CoTe (P63/mmc) by GGA-PBEsol => resistivity from phonons at 300 K (in the basal plane) 17.35 μΩ cm, resistivity from phonons at 300 K (along c) 20.46 μΩ cm, electron-phonon coupling constant λ 0.354, electrons' mean free path at 300 K 5.973 nm
In2GaN3 (P-3m1), +3% (0001) biaxial strain by r²SCAN (remark: without LO-TO splitting) => highest zone-center phonon frequency 545 cm⁻¹
wurtzite BP (P63mc), +1% uniaxial strain along [0001] by HSE06@PBE => computed smallest direct gap 3.659 eV [experimental value: BP (F-43m): smallest direct gap = 4.25 eV (film, photo- and electroreflectance)]
BeSO4 (I-4), -1.2% biaxial strain in the (001) plane by GGA-PBEsol => transverse speed of sound in a polycrystal 3.690 km/s, elastic Debye temperature 531.3 K
Y2C (R-3m) by r²SCAN => resistivity from phonons at 300 K (in the basal plane) 45.50 μΩ cm, resistivity from phonons at 300 K (along c) 161.0 μΩ cm, electron-phonon coupling constant λ 0.278, electrons' mean free path at 300 K 4.097 nm [experimental value: resistivity = 446 μΩ cm (293 K), resistivity = 217 μΩ cm (polycrystal, 300 K)]
gamma-TiAl (P4/mmm), at 6 GPa by GGA-PBE => computed band gap 0.0 eV [experimental value: TiAl (phase not stated) at ambient pressure: band gap = 0 eV (metallic, no gap)]
wurtzite InN (P6_3mc), -1.2% (0001) biaxial strain by PBE0 => computed band gap 1.4 eV [experimental value: unstrained InN (P63mc): band gap = 0.7 eV (300 K, direct)]
zinc-blende InP by GW (G0W0 from PBEsol) => computed band gap 1.1 eV [experimental value: band gap = 1.34 eV (zincblende, 300 K, direct)]
NaH (Fm-3m), at 6 GPa by r²SCAN => computed band gap 4.7 eV
half-Heusler ScNiSb by GGA-PBEsol => bulk modulus 115 GPa
BAl2As3 (P3m1) by PET-OMAD-S (machine-learned potential) => shear modulus (Hill average) 43.33 GPa, Young's modulus (Hill average) 109.9 GPa, elastic constant C11 134.2 GPa, elastic constant C12 46.60 GPa, elastic constant C13 44.10 GPa, elastic constant C33 177.2 GPa
perovskite CsCdF3, +2% (001) biaxial strain by GGA-PBEsol => lowest optical phonon at the zone centre (negative if imaginary) 70.45 cm⁻¹
lime (CaO), at 16 GPa by PET-OMAD-S (machine-learned potential) => bulk modulus 174 GPa [experimental value: CaO (Fm-3m) at ambient pressure: bulk modulus = 112 GPa (298 K, isothermal)]
cubic AlP, +2% [001] uniaxial strain, lateral dimensions fixed by GGA-PBEsol => mean electron effective mass 0.32 electron masses
half-Heusler VFeSb, at 4 GPa by GW (G0W0 from PBE) => computed band gap 0.5 eV
HfV2N3 (P-3m1) by GGA-PBEsol => resistivity times mean free path, ρλ (along c) 7.253 10⁻¹⁶ Ω m²
TiVC2 (P4/mmm) by MACE-MPA-0 (machine-learned potential) => shear modulus (Hill average) 195.4 GPa, Young's modulus (Hill average) 485.5 GPa, elastic constant C11 570.5 GPa, elastic constant C12 240.0 GPa, elastic constant C13 133.8 GPa, elastic constant C33 671.9 GPa
wurtzite MgS by GGA-PBEsol => density 2.078 g/cm³, mean distance to the nearest neighbour 2.445 Å, lattice constant a 4.026 Å, lattice constant c 6.418 Å, mean distance from the S site to its 4 nearest neighbours 2.447 Å [experimental value: MgS (cubic, Fm-3m): density = 2.68 g/cm³ (theoretical density)]
wurtzite AlN (P63mc), +2% biaxial strain in the (0001) plane by GGA-PBEsol => hole mass (harmonic mean over directions) 0.632 m_e, energy relative to the unstrained cell 10.63 meV/atom, mean in-plane stress, positive in tension 8.262 GPa
InAl2P2As (P3m1) by GGA-PBEsol => computed band gap 1.3 eV
TaWCo6 (P-6m2) by GGA-PBEsol => density of states within about 0.2 eV of the Fermi level 0.941 states/eV per atom, shear modulus (Hill average) 148.9 GPa, Young's modulus (Hill average) 382.3 GPa, elastic constant C11 502.4 GPa, elastic constant C12 204.9 GPa, elastic constant C13 171.3 GPa
BN (F-43m), +1.2% uniaxial strain along [110] by LDA => computed smallest direct gap 8.560 eV [experimental value: BN (hexagonal (layered), P63/mmc): smallest direct gap = 6.42 eV (film, 300 K, photocurrent excitation spectroscopy)]
AlB2-type NbB2 by GGA-PBEsol => electrons' mean free path at 300 K 7.689 nm
rutile MgF2 (P42/mnm), at 2 GPa by GGA-PBE => mean electron effective mass 0.52 electron masses